Q: What does rev-vdW-DF2 give for Hf₂SeTe₃ (P-3m1, No. 164)?
A: The volume is 29.2 Å³ per atom.

Q: What does r2SCAN give for Fr₂Se₃ (Cmc2₁, No. 36)?
A: The volume is 41.2 Å³ per atom.

Task: estimate the PBEsol result for Hf₃Si₂ (P4/mbm, No. 127).
Answer: volume 17.6 Å³ per atom

Task: estimate the optPBE-vdW result for Pt₂SnTaSe₈ (Pm, No. 6).
Answer: volume 24.9 Å³ per atom

Q: What does HSE06 give for RhNaRb₂Br₆ (P-3m1, No. 164)?
A: The volume is 34.8 Å³ per atom.

Q: What does PBEsol give for NbFePbBaO₆ (F-43m, No. 216)?
A: The volume is 12.9 Å³ per atom.

Q: What does rVV10 give for ZnBi2F12 (P-1)?
A: The volume is 14.0 Å³ per atom.

Task: estimate the PBEsol0 result for wurtzite aluminum antimonide (P6₃mc, No. 186).
Answer: volume 28.7 Å³ per atom
In experiments on AlSb (F-43m), the volume is 28.86 Å³/atom (diffraction).

Q: What does PBEsol give for ZnPtMg (F-43m, No. 216)?
A: The volume is 18.3 Å³ per atom.

Task: estimate the PBEsol+D3 result for SnGeTe2S2 (C2).
Answer: volume 29.4 Å³ per atom

Task: estimate the PBEsol result for Ag₅Pd₅Mg₂ (C2/m, No. 12).
Answer: volume 15.7 Å³ per atom

Task: estimate the PBEsol result for Al₃Co₂ (R-3m, No. 166).
Answer: volume 12.7 Å³ per atom

Task: estimate the HSE06 result for TaCrMo4C4 (P2/m) (remark: doubtful).
Answer: volume 11.4 Å³ per atom

Q: What does MACE-MPA-0 (machine-learned potential) give for HgMnRb₂Cl₆ (R-3, No. 148) (remark: not the ground state)?
A: The volume is 28.1 Å³ per atom.

Q: What does r2SCAN give for Mg5Ga4Al4 (I4/m)?
A: The volume is 18.7 Å³ per atom.

Q: What does PBEsol give for Cu₄Y (I4/mmm, No. 139)?
A: The volume is 14.9 Å³ per atom.